Simulation summary

C7H7NO2S4 in P21/c, at 3 GPa; HSE06+D3; lattice parameter along the a axis 5.986 Å; cell length b 3.753 Å; unit cell dimension c 39.48 Å; density 1.988 g cm⁻³; average nearest-neighbor distance 1.253 Å; shortest center-to-vertex distance in the S coordination polyhedron 1.705 Å; vs expt.: C7H7NO2S4 (P21/c): a = 6.239, b = 3.993, c = 40.372 Å (100 K, synchrotron powder X-ray diffraction, on the paper's own axes)
CaSrNaKI6 in R3, -1% [11-20] uniaxial strain; DFT-PBEsol; lattice parameter along the a axis 8.242 Å; unit cell dimension c 21.71 Å; density 3.736 g cm⁻³; average nearest-neighbor distance 3.161 Å; shortest center-to-vertex distance in the K coordination polyhedron 3.380 Å; maximum first-shell K–neighbour separation r_max 3.571 Å